Calculated properties

La4N2O3 (C2/m)
functional: r²SCAN
remark: without LO-TO splitting
highest-frequency Γ mode without LO–TO splitting: 577 1/cm

ordered BaSrTiTe3.5Se0.5 (P1), at 6 GPa
functional: GGA-PBEsol
remark: without LO-TO splitting
highest-frequency Γ mode without LO–TO splitting: 364 1/cm

zinc-blende mercury(II) selenide (F-43m), -0.5% axial strain in the [111] direction
functional: MACE-MPA-0 (machine-learned potential)
remark: without LO-TO splitting
highest-frequency Γ mode without LO–TO splitting: 105 1/cm
lab value: unstrained HgSe (F-43m): highest zone-centre phonon 132 cm⁻¹ (far-infrared reflectivity)

LuScB2O6 (R-3), +1% axial strain in the [0001] direction
functional: CAM-B3LYP
remark: without LO-TO splitting
highest-frequency Γ mode without LO–TO splitting: 1267 1/cm

ordered ReS1.25Se0.75 (P3m1)
functional: r2SCAN+D3(BJ)
remark: without LO-TO splitting
highest-frequency Γ mode without LO–TO splitting: 385 1/cm

B19 WIr, biaxial ε∥ = -0.75%, (100) plane
functional: GGA-PBEsol
remark: without LO-TO splitting
highest-frequency Γ mode without LO–TO splitting: 196 1/cm

Nb4W3Mo2 (P-3m1)
functional: HSE
remark: without LO-TO splitting
highest-frequency Γ mode without LO–TO splitting: 253 1/cm

molybdenum(III) fluoride (MoF3) (R-3c)
functional: HSE
remark: not the ground state; without LO-TO splitting
highest-frequency Γ mode without LO–TO splitting: 625 1/cm

HgSO4 (Pmn21)
functional: GGA-PBEsol
remark: without LO-TO splitting
highest-frequency Γ mode without LO–TO splitting: 1082 1/cm

TiIrRhCd (I-4m2), on the lattice of TiIrRhIn
functional: r²SCAN
remark: without LO-TO splitting
highest-frequency Γ mode without LO–TO splitting: 224 1/cm

SnSi2Ge3 (Cm)
functional: GGA-PBEsol
remark: without LO-TO splitting
highest-frequency Γ mode without LO–TO splitting: 456 1/cm

Mg3Te2S (Cc), at 1 GPa
functional: r²SCAN
remark: without LO-TO splitting
highest-frequency Γ mode without LO–TO splitting: 329 1/cm